Measurements on Ti5Si3 (P63/mcm) find a bulk modulus of 140 GPa (single crystal, Hill average of elastic constants measured by resonance). DFT-r2SCAN predicts that Ti5Si3 in I4/mcm has a compression modulus of 150 GPa.
DFT-r2SCAN gives O6 Ta2 Y1 in #26 a compression modulus of 165 GPa.
DFT-r2SCAN gives Sn3Te2Se in Pnma a compression modulus of 21 GPa.
DFT-r2SCAN predicts that Ni1 Pd2 Ti1 in #123 has a compression modulus of 202 GPa.
DFT-r2SCAN predicts that Cu1 Ti3 in #223 has a compression modulus of 124 GPa.
DFT-r2SCAN predicts that V1 W7 in #229 has a compression modulus of 306 GPa.
r2SCAN+rVV10 gives As7 B55 Be1 Si7 in #1 a compression modulus of 179 GPa.
DFT-r2SCAN predicts that TaNbGeSi3 in P4mm has a compression modulus of 177 GPa.
DFT-r2SCAN predicts that As2 Fe2 Ra1 in #139 has a compression modulus of 59 GPa.
r2SCAN+rVV10 predicts that Ba1 O7 Pb1 V2 in #4 has a compression modulus of 52 GPa.
DFT-r2SCAN predicts that Ti2Be17 in R-3m has a compression modulus of 131 GPa.
DFT-r2SCAN gives Ac4 As1 S3 in #12 a compression modulus of 73 GPa.
DFT-r2SCAN gives As3 Cu2 Mn3 in #139 a compression modulus of 83 GPa.
DFT-r2SCAN gives Cs2Se2S in Pmc21 a compression modulus of 11 GPa.
DFT-r2SCAN gives B1 Co9 Fe3 Si3 in #107 a compression modulus of 242 GPa.
r2SCAN+rVV10 predicts that Ga1 Se3 Y1 in #160 has a compression modulus of 37 GPa.
DFT-r2SCAN gives Ca2Nd2O3N in R-3m a compression modulus of 127 GPa.
r2SCAN+rVV10 gives Cs3 H4 I4 Rb5 Se4 in #160 a compression modulus of 11 GPa.
r2SCAN+rVV10 gives Mg1 O3 Pd1 in #148 a compression modulus of 176 GPa.
DFT-r2SCAN gives Al4Si4C7 in R-3m a compression modulus of 196 GPa.
DFT-r2SCAN predicts that Cu1 Zn1 Zr2 in #225 has a compression modulus of 116 GPa.
r2SCAN+D4 gives Pt2 Te1 in #63 a compression modulus of 55 GPa.
DFT-r2SCAN gives Ni2RhIr2 in Cmcm a compression modulus of 274 GPa.
DFT-r2SCAN gives IrO3 in P6322 a compression modulus of 195 GPa.
DFT-r2SCAN predicts that Be4 P2 Se3 Si3 in #115 has a compression modulus of 88 GPa.
When LaMn7O12 (C2/m) is measured, the bulk modulus is 164.2 GPa (powder, 295 K, synchrotron XRD in a diamond-anvil cell with helium). DFT-r2SCAN gives LaMn7O12 in Im-3 a compression modulus of 208 GPa.
DFT-r2SCAN gives As1 Hf1 Nb1 in #62 a compression modulus of 172 GPa.
r2SCAN+rVV10 predicts that Ge3 Li1 N4 in #41 has a compression modulus of 132 GPa.
DFT-r2SCAN gives Bi1 Ga4 Sb3 in #31 a compression modulus of 50 GPa.
DFT-r2SCAN predicts that O7 Sr3 W2 in #139 has a compression modulus of 166 GPa.
DFT-r2SCAN predicts that Mn3Fe4Co8Ga in P4/mmm has a compression modulus of 195 GPa.
DFT-r2SCAN predicts that Ca1 Nb2 O8 Th1 in #5 has a compression modulus of 126 GPa.